Calculated properties

- AlGa3O6 (Cm, No. 8), (010)-plane biaxial strain: -2.25%: HSE06@PBE calculated Eg^dir 4.817 eV; vs measured: Al0.5Ga1.5O3 (alloy, monoclinic beta, C2/m): band gap = 5.15 eV (film, XPS energy loss onset)